DFT-r2SCAN gives monoclinic Li$_{3}$Tl$_{2}$Br$_{5}$ (C2/m) an enthalpy of formation of -1.52 eV atom⁻¹.
DFT-PBEsol gives KAl2NbO6 (C2/c) an enthalpy of formation of -2.72 eV atom⁻¹.
DFT-PBEsol predicts that orthorhombic ordered Fe$_{3}$Ga$_{2}$Si$_{2.5}$Ge$_{1.5}$ (Amm2) has an enthalpy of formation of -0.32 eV atom⁻¹.
PET-OMat-S+D3(BJ) (machine-learned potential) gives GaBP2 (P3m1) an enthalpy of formation of -0.17 eV atom⁻¹.
DFT (LDA) predicts that monoclinic ordered CsCu$_{3}$STe$_{0.5}$Se$_{0.5}$ (Cm) (remark: doubtful: it includes the strain energy of another functional's geometry) has an enthalpy of formation of -0.30 eV atom⁻¹.
PET-OMat-S (machine-learned potential) gives orthorhombic magnesium telluride (Pmmn) an enthalpy of formation of -0.82 eV atom⁻¹. In experiments on MgTe (phase not stated), the formation enthalpy is -209.3 kJ/mol (298.15 K).
WC gives tetragonal TiCo$_{2}$Pt (P4/mmm) (remark: doubtful: it includes the strain energy of another functional's geometry) an enthalpy of formation of -0.53 eV atom⁻¹.
BEEF-vdW gives Rh5Ni (P4/mmm) (remark: doubtful: it includes the strain energy of another functional's geometry) an enthalpy of formation of 0.04 eV atom⁻¹.
r2SCAN+D3(BJ) gives a two-dimensional structure of monoclinic Ga$_{6}$Se$_{5}$S (Cm) (layer number N = 1) an enthalpy of formation of -0.65 eV atom⁻¹.
DFT (LDA) predicts that spinel tin nitride (remark: doubtful: it includes the strain energy of another functional's geometry) has an enthalpy of formation of -0.12 eV atom⁻¹.
PET-OMat-S (machine-learned potential) predicts that CoNiAs (F-43m) has an enthalpy of formation of -0.17 eV atom⁻¹.
DFT (LDA) gives trigonal B$_{3}$P$_{2}$As (P3m1) (remark: doubtful: it includes the strain energy of another functional's geometry) an enthalpy of formation of -0.29 eV atom⁻¹.
r2SCAN+SOC predicts that orthorhombic Hf$_{4}$RhPd (Cmmm) (remark: doubtful: it includes the strain energy of another functional's geometry) has an enthalpy of formation of -0.58 eV atom⁻¹.
SevenNet-l3i5 (machine-learned potential) gives Y2PdSe (R-3m) an enthalpy of formation of -1.24 eV atom⁻¹.
DFT (LDA) gives monoclinic Cu$_{2}$ZnSiS$_{3}$Te (Cm) (remark: doubtful: it includes the strain energy of another functional's geometry) an enthalpy of formation of -0.45 eV atom⁻¹.
DFT-HSE06 gives tetragonal CaZnPtGe$_{2}$ (I-4m2) (remark: doubtful: it includes the strain energy of another functional's geometry) an enthalpy of formation of -0.61 eV atom⁻¹.
DFT-r2SCAN predicts that Bi2Se2ICl (Pmn21) has an enthalpy of formation of -0.65 eV atom⁻¹.
DFT-PBEsol predicts that CdGa4Bi4S (R3m) has an enthalpy of formation of -0.06 eV atom⁻¹.
DFT-r2SCAN predicts that AgSbSe3 (C2/m) has an enthalpy of formation of -0.15 eV atom⁻¹.
DFT-r2SCAN gives monoclinic ordered Ta$_{0.5}$Nb$_{0.5}$AlF$_{5}$ (C2/m) an enthalpy of formation of -2.81 eV atom⁻¹.
DFT-HSE06 gives hexagonal ScAgGa (P-62m) (remark: doubtful: it includes the strain energy of another functional's geometry) an enthalpy of formation of -0.44 eV atom⁻¹.
r2SCAN+SOC gives Ta3MoAs3P (Cm) (remark: doubtful: it includes the strain energy of another functional's geometry) an enthalpy of formation of -0.62 eV atom⁻¹.
r2SCAN+SOC predicts that tetragonal Mg$_{2}$Pt (I4/mcm) has an enthalpy of formation of -0.72 eV atom⁻¹. In experiments on it, the formation enthalpy is -0.6758 eV/atom (powder, 298 K, solution calorimetry in tin).
DFT-PBEsol gives Li4Sn2S5O (Cm) an enthalpy of formation of -1.03 eV atom⁻¹.